Simulation summary

When a two-dimensional crystal of C (R-3m, no. 166) (3 layers) is calculated with HSEsol (remark: doubtful), the work function is 4.41 eV. When C (graphene, P63/mmc) is measured, the work function is 4.34 eV (monolayer, film). When the (1 1 0) surface plane of InLiO (P4/mmm, no. 123) (4.1 Å film) is calculated with DFT-LDA, the work function is 4.04 eV. We ran DFT (PBEsol) on the (010) surface of MnP-type PdSi (Pnma) (5.2 Å film) and found that its work function is 4.65 eV. When the (0 1 0) surface plane of Ni₂GeSi (P2₁/m, no. 11) (8.4 Å film) is calculated with DFT-LDA, the work function is 4.74 eV.